Calculated properties

| formula | symmetry | case | functional | remark | result | observed |
|---|---|---|---|---|---|---|
| rhombohedral SrI2 | R-3m | - | PET-OMAD-S+D3(BJ) (machine-learned potential) | without LO-TO splitting | ω_max(Γ) 138 cm^-1 | - |
| isokite (CaMgPO4F) | - | - | r2SCAN+D4 | - | volume per atom 11 A^3/atom | - |
| rhombohedral YMg2SbO6 | R3 | - | HISS | - | calculated minimum direct band gap 6.538 eV | - |
| TaP | I41md | -3.6% uniaxial strain along [001], other dimensions held | vdW-DF2 | without LO-TO splitting | ω_max(Γ) 402 cm^-1 | unstrained TaP (I41md): highest zone-centre phonon 411 cm⁻¹ (single crystal, Raman at room temperature) |
| tetragonal CaZnAl6 | P4/mmm | - | r²SCAN | - | mass density 2.816 g/cm³; average nearest-neighbor distance ⟨dNN⟩ 2.673 Å; a 4.348 Å; cell length c 8.342 Å; average nearest-neighbor distance at the 8-coordinate Zn site 2.592 Å | - |
| tetragonal Ba2FeO2F2 | I4/mmm | fixed Sr2FeO2F2 cell | LDA+U | - | net magnetic moment μ 0.6 μB/atom | - |
| rhombohedral HgInPSe | R3m | - | LDA | - | formation energy -0.2 eV per atom | - |
| tetragonal Zr2Pd2Ag2InAl | P-4m2 | - | PBEsol | - | bulk modulus K 142 GPa | - |
| monoclinic InAl3AsPSb2 | Cm | - | r²SCAN | - | calculated electronic band gap 0.9 eV | - |
| tetragonal B2AsN | P-4m2 | (001) biaxial strain, ε = +1.5% | LDA | without LO-TO splitting | ω_max(Γ) 836 cm^-1 | - |
| rhombohedral TiSiC2 | R3m | uniaxial [0001] strain of -1% | sX-LDA | - | calculated electronic band gap 1.8 eV | - |
| orthorhombic MgLa2O4 | Imma | - | r2SCAN+D3(BJ)-ATM | - | calculated electronic band gap 3.7 eV | - |
| B2Al3N3P2 | R3m | - | PET-OMAD-S (machine-learned potential) | - | formation energy -0.6 eV per atom | - |
| LiLaTe2 | P3m1 | - | r²SCAN | - | directionally averaged hole effective mass (harmonic mean) 0.589 mₑ | - |
| Mo2BGa | P63/mmc | - | PBEsol | without LO-TO splitting | ω_max(Γ) 681 cm^-1 | - |
| monoclinic K2ScBiTe4 | P2/m | - | PBEsol | - | calculated electronic band gap 1.5 eV | - |